Simulation summary

Formula  Symmetry  System  Method  Remark  Result  expt.
GeSi2N4  R3m  +1.2% biaxial strain in the (11-20) plane  DFT (LDA)  -  unit cell dimension a 5.596 Å; unit-cell edge length c 13.83 Å; crystallographic density Dx 4.950 g/cm³; ⟨dNN⟩ 1.847 Å; shortest bond length from N to its first coordination sphere 1.790 Å; longest N–X distance (X = first-shell neighbor) 1.977 Å  -
ordered CdS₀.₂Se₀.₄Te₀.₄  R3m  -  DFT (PBEsol)  doubtful  elastic stiffness coefficient c44 12.69 GPa; ν_VRH 0.367; polycrystalline longitudinal sound velocity 3.435 km s⁻¹; transverse elastic wave velocity in the polycrystal 1.575 km s⁻¹; Debye temperature from elastic constants 170.7 K  -
ScHf₂TaO₈  I4̄  -  DFT (r2SCAN)  -  crystallographic density Dx 9.027 g/cm³; ⟨dNN⟩ 1.997 Å; unit cell dimension a 5.027 Å; unit-cell edge length c 10.35 Å; average distance from the Sc site to its 8 nearest neighbors 2.246 Å  -
RuCuZn₄  P6/mmm  -  DFT (PBE)  -  crystallographic density Dx 8.562 g/cm³; ⟨dNN⟩ 2.518 Å; unit cell dimension a 4.202 Å; unit-cell edge length c 5.406 Å; average distance from the Ru site to its 14 nearest neighbors 2.750 Å  -
GeWO₅  I4mm  -  DFT (r2SCAN)  -  heat of formation -1.86 eV per atom  -
BaB6  Pm-3m  -1.2% biaxial strain in the (110) plane  DFT (PBEsol)  -  V/N 10.7 Å³/atom  unstrained BaB6 (Pm-3m): volume 11.11 Å³/atom (diffraction)
lithium cuprate  Imm2  -  DFT (LDA)  doubtful  net spin moment 0.20 μ_B/atom  Li2CuO2 (Immm): saturation moment per atom 0.198 μB (single crystal, in a saturating field, 1.45 K, pulsed-field magnetization to 60 T)
ZrSnS4  -  sheet  DFT (PBE)  -  heat of formation -0.92 eV per atom  -
ordered MgS₀.₂₅Se₀.₂₅Te₀.₅  P3m1  -  DFT (LDA)  -  V/N 28.4 Å³/atom  -
CaMg₂Bi₂  P3̄m1  under uniaxial strain of -1.5% in the [0001] direction  PET-MAD-S 1.6 (machine-learned potential)  without LO-TO splitting  maximum zone-center phonon frequency (no LO-TO splitting) 233 cm^-1  -
RbCaScN2  P-4m2  -  MACE-MPA-0 (machine-learned potential)  -  heat of formation -0.65 eV per atom  -
ordered Mg₀.₅Zn₀.₅O  P4̄m2  ε_biax = +2.4% in the (100) plane  DFT (LDA)  -  computed electronic band gap 1.63 eV  Mg0.5Zn0.5O (alloy): band gap 4.5 eV (film, metastable solid solution)
TaVH  Cm  ε_biax = -1% in the (001) plane  optB88-vdW  -  density of electronic states g(E) within roughly 0.2 eV on either side of the Fermi level 0.641 states/eV per atom; average vF 4.285 10⁵ m/s; E_strain 1.139 meV atom⁻¹; average in-plane stress (σxx + σyy)/2 (tensile > 0) -1.821 GPa  -
SnZnO2  P3m1  -  SevenNet-l3i5 (machine-learned potential)  -  heat of formation -1.15 eV per atom  -
zinc-blende CdTe  F-43m  +1.5% biaxial strain in the (001) plane  r2SCAN+D3(BJ)  -  V/N 34.7 Å³/atom  unstrained CdTe (F-43m): volume 34.01 Å³/atom (diffraction)
tetragonal zinc fluoride  -  -  DFT (PBE)  -  shear modulus (VRH average) 34.32 GPa; Hill-averaged Young's modulus 92.22 GPa; elastic stiffness coefficient c11 114.5 GPa; elastic stiffness coefficient c12 82.16 GPa; elastic stiffness coefficient c13 82.41 GPa; elastic stiffness coefficient c33 179.8 GPa  shear modulus 39.4 GPa, C11 125.5 GPa, C12 91.8 GPa, C13 83 GPa, C33 192.2 GPa
NbTi₃O₈  P2/m  -  DFT (r2SCAN)  -  E − E(C2/m) -1.00 meV atom⁻¹  -
WCu  R-3m  -  DFT (r2SCAN)  -  crystallographic density Dx 14.53 g/cm³; ⟨dNN⟩ 2.687 Å; unit cell dimension a 2.687 Å; unit-cell edge length c 13.56 Å; average distance from the W site to its 12 nearest neighbors 2.714 Å  -
ordered AlP₀.₅As₀.₅  R3m  -  GFN1-xTB (tight binding)  -  V/N 21.4 Å³/atom  -
Ti₂Si₃C₅  P3m1  under uniaxial strain of +0.8% in the [11̄00] direction  MACE-MPA-0 (machine-learned potential)  -  V/N 11.7 Å³/atom  -
PbGe₄S₅  I4/mmm  -  vdW-DF-C09  -  V/N 21.4 Å³/atom  -
MgInS₂I  P2/m  -  DFT (PBEsol)  -  hole conductivity effective mass (directional harmonic mean) 0.479 m0  -
ordered W₀.₂₅Mo₀.₇₅Se₀.₇₅Te₁.₂₅  P3m1  -  r2SCAN+rVV10  -  hole conductivity effective mass (directional harmonic mean) 0.999 m0  -
ordered ScIn₀.₅Ga₀.₅O₃  P3̄m1  -  SevenNet-0 (machine-learned potential)  without LO-TO splitting  maximum zone-center phonon frequency (no LO-TO splitting) 609 cm^-1  -